Simulation summary

crystal  symmetry  method  result  lab value
BaTeO2  C2/m  HSEsol  calculated smallest valence-to-conduction band separation at the same k-point 2.02 eV; ρ 5.46 g/cm^3; energy above the lowest-energy combination of other phases 88 meV/atom  -
Rb2LiAlF6  P-3m1  HSE06  ΔHf -3.3 eV/atom  -
Tm3ScS6  R-3  r2SCAN  atomic volume 24 A^3/atom  -
RbCu2TaTe4  Ama2  r²SCAN+rVV10  K0 23 GPa  -
K2Be3SiAs4  Cm  r²SCAN+rVV10  ΔHf -0.4 eV/atom  -
FeAl2O4  I41/amd  r²SCAN+U  atomic volume 10 A^3/atom  FeAl2O4 (Fd-3m): volume = 9.69 Å³/atom (diffraction)
CaTi2O5  Pmmn  HSE06  calculated smallest valence-to-conduction band separation at the same k-point 4.83 eV  -
BaCoS2  P21/m  r2SCAN  ρ 4.67 g/cm^3; energy above the lowest-energy combination of other phases 53 meV/atom; atomization energy per atom 4.58 eV/atom  -
Hf2N2S  P-3m1  DD-RSH-CAM with spin-orbit coupling  calculated energy band gap 1.9 eV  -
KPb2I5  I4/mcm  HSE06  calculated energy band gap 2.6 eV  -
Sr3Si2O7  I4/mmm  PBE  G 93.1 GPa; Young's modulus E 230 GPa  -
Li2ZrBr5Cl  Cc  r2SCAN  atomic volume 28 A^3/atom  -